Calculated properties

Formula, Space group, measured, Theory, Remark, Result
Nb2Se3, P21/m, "a = 6.503, b = 3.434, c = 9.215 Å (diffraction, on the paper's own axes)", PBEsol, doubtful, length of lattice vector a 6.522 angstrom
ScZrSi2P2, P4mm, -, HSE06, -, V/N 17.1 A^3/atom